Calculated properties

rev-vdW-DF2 gives dimorphite (As4S3) ((001) biaxial strain, ε = +0.5%) a cell volume per atom of 25.8 Å^3/atom. As measured, unstrained As4S3 (Pnma) has a volume of 26.28 Å³/atom (diffraction).
vdW-DF2 gives rhombohedral CdHg2ZnTe4 in No. 160 a bulk elastic modulus of 28 GPa.
r2SCAN meta-GGA predicts that cubic W3Pb in No. 223 (+1.5% equibiaxial strain in (111), other strain components zero) has a mean nearest-neighbour (NN) spacing of 2.690 Å, a minimum first-shell coordination distance d_min of Pb of 2.917 Å and a longest center-to-vertex distance in the Pb coordination polyhedron of 2.928 Å.
DFT-LDA predicts that tetragonal Si in No. 136 has a calculated Eg^dir of 1.454 eV. In experiments on Si (diamond, Fd-3m), the smallest direct gap is 3.35 eV (0 K, at zone centre).